Calculated properties

gadolinium scandium oxide (Pnma) | SevenNet-l3i5+D3(BJ) (machine-learned potential) | volume 13 Å³/atom; vs measured: volume = 12.47 Å³/atom (diffraction)
Mg3Y (Pm-3m), neutral Y-on-Mg antisite, 32-atom cell | PBEsol | density of states within about 0.4 eV of the Fermi level 0.833 states/eV per atom
InGa4NAs4 (Cm), (010) surface, 3.9 Å film | HSE06 | ionization energy 5.8 eV
BiSbOS$_2$ (Cm) | SevenNet-0 (machine-learned potential) | formation energy -0.6 eV/atom
In5AlP2As4 (P3m1), neutral P vacancy (next to 4 In), 48-atom cell | LDA (remark: doubtful) | net spin moment of the cell 0.455 μB | largest spin moment on one atom 0.033 μB
La$_8$SnSb$_3$Te$_4$ (R$\bar{3}$m), neutral antimony antisite on the tellurium site (site 1 of 2), 32-atom cell | r2SCAN | mean outward shift of the defect site's first shell of neighbours -0.050 Å | largest shift of a host atom 0.050 Å
VMoSi, (10$\bar{1}$0) slab, about 12 Å thick (on the ordered crystal's own axes), with Hf for the outermost V | HSE12 | calculated band gap 0.0 eV
SrPb2B3P3O15 (C2) | PBEsol | energy of mixing from PbBPO5 and SrBPO5 in the P3221 structure 0.056 meV/atom